Calculated properties

At the r2SCAN+rVV10 level, SnPbTe2 [R-3m] (remark: without LO-TO splitting) shows a highest Γ-point phonon frequency of 111 1/cm. Measurements on Pb0.5Sn0.5Te (alloy, cubic rocksalt, Fm-3m) find a highest zone-centre phonon of 41.13 cm⁻¹ (300 K, inelastic neutron scattering).
According to r2SCAN+rVV10, dicesium pentasulfide [P212121] (remark: without LO-TO splitting) has a highest Γ-point phonon frequency of 512 1/cm.
According to r2SCAN, perovskite ZrLaO2N (remark: without LO-TO splitting) has a highest Γ-point phonon frequency of 765 1/cm.
At the r2SCAN level, MgCa2SrF8 [P2/m] (remark: without LO-TO splitting) shows a highest Γ-point phonon frequency of 415 1/cm.